MS-B86bl run on tetragonal FeNiCu₂ (I4̄m2) finished: total magnetic moment per atom = 0.94 μB/atom
HSE03 run on ε-tetramanganese nitride, under 3 GPa finished: total magnetic moment per atom = 3.06 μB/atom [expt.: Mn4N (Pm-3m) at ambient pressure: saturation moment per atom = 0.2 μB]
r2SCAN+rVV10 run on hexagonal Mn₃Ge (P6₃/mmc), -1.2% isotropic strain within the (112̄0) plane finished: total magnetic moment per atom = 2.54 μB/atom [expt.: unstrained Mn3Ge (D0_22, I4/mmm): saturation moment per atom = 0.23 μB (298 K, composition Mn3.4Ge)]
EV93 run on tetragonal Rb₂VF₄ (I4/mmm), +1% isotropic strain within the (001) plane finished: total magnetic moment per atom = 0.00 μB/atom
HSE06 hybrid DFT run on tetragonal MoHfFeAl (P4mm) finished: total magnetic moment per atom = 0.54 μB/atom
mTASK run on cubic MgMoRuIr (F4̄3m), lattice parameters set to MgTaRuIr values finished: total magnetic moment per atom = 0.23 μB/atom
HSE06 hybrid DFT run on orthorhombic FePtNi₂ (F222) finished: total magnetic moment per atom = 1.39 μB/atom
HSE06 hybrid DFT run on orthorhombic NbCoNiSi₂ (F222) finished: total magnetic moment per atom = 0.40 μB/atom
r2SCAN+SOC run on MnSnF6 (Fm-3m) (remark: not the ground state) finished: total magnetic moment per atom = 0.62 μB/atom
DFT (PBEsol) run on cubic Co₃Al (Fm3̄m) finished: total magnetic moment per atom = 1.00 μB/atom
r2SCAN meta-GGA run on L10 FePt (P4/mmm) finished: total magnetic moment per atom = 1.77 μB/atom [expt.: net moment = 1.7 μB/atom]
r2SCAN meta-GGA run on NaFePb2O6 (R3) finished: total magnetic moment per atom = 0.30 μB/atom
r2SCAN+D3(BJ) run on monoclinic MgV₂I₆ (C2/m) finished: total magnetic moment per atom = 0.67 μB/atom
revTPSS run on orthorhombic ScMnNiRh (Pmmm) finished: total magnetic moment per atom = 1.14 μB/atom
WC run on tetragonal CoPt₄ (I4/mmm) finished: total magnetic moment per atom = 0.57 μB/atom
r2SCAN meta-GGA run on Ta2AlCo5 (C222), -1.2% uniaxial strain along [100] finished: total magnetic moment per atom = 0.43 μB/atom
r2SCAN0 run on MnO (Cmc21) finished: total magnetic moment per atom = 0.00 μB/atom
r2SCAN meta-GGA run on Ca2GdO3 (P-3m1) (remark: not the ground state) finished: total magnetic moment per atom = 1.20 μB/atom
r2SCAN meta-GGA run on tetragonal Sc₃Co₂Zn (P4/mmm) finished: total magnetic moment per atom = 0.11 μB/atom
DFT (PBEsol) run on tetragonal manganese nickel nitride (P4̄m2) finished: total magnetic moment per atom = 0.00 μB/atom
SCAN run on SrCr2C2 (I4/mmm) finished: total magnetic moment per atom = 0.80 μB/atom
WC run on triclinic Ca₂LaRuO₆ (P1̄), lattice parameters set to Ba₂LaRuO₆ values finished: total magnetic moment per atom = 0.30 μB/atom
LDA (VWN) run on gamma′-TiCo₃, +1.5% isotropic strain within the (001) plane finished: total magnetic moment per atom = 0.00 μB/atom
r2SCAN+rVV10 run on isoferroplatinum (FePt₃), +1.6% (001) biaxial strain, out-of-plane dimension fixed (remark: not the ground state) finished: total magnetic moment per atom = 1.20 μB/atom [expt.: unstrained FePt3 (disordered fcc, Fm-3m): saturation moment per atom = 1 μB (disordered by cold working, low temperature)]
MS0 run on trigonal Pb₃FeNb₂O₉ (P3̄m1), lattice parameters set to Ba₃FeNb₂O₉ values finished: total magnetic moment per atom = 0.27 μB/atom
HSE06 hybrid DFT run on tetragonal Ni₂Co₃ (I4/mmm) finished: total magnetic moment per atom = 1.43 μB/atom [expt.: Co0.6Ni0.4 (alloy, Fm-3m): saturation moment per atom = 1.33 μB]
HSE06 hybrid DFT run on orthorhombic LiFeF₄ (Cmmm) finished: total magnetic moment per atom = 0.00 μB/atom
r2SCAN meta-GGA run on hexagonal CoPd₅ (P6̄2m) (remark: doubtful: the run may have ended in a false, metastable or unconverged electronic or spin state) finished: total magnetic moment per atom = 0.65 μB/atom
optB86b-vdW run on tetragonal Fe₅NiGa₂ (I4/mmm), -3% (100) biaxial strain, out-of-plane dimension fixed finished: total magnetic moment per atom = 1.42 μB/atom
r2SCAN+rVV10 run on MgFeF6 (R-3), +0.8% biaxial strain in the (0001) plane finished: total magnetic moment per atom = 0.50 μB/atom
vdW-DF-cx run on tetragonal Nb₆Mo₄CoRu (I4/mmm) finished: total magnetic moment per atom = 0.06 μB/atom
LDA (VWN) run on FeAgNi (I4mm) finished: total magnetic moment per atom = 1.06 μB/atom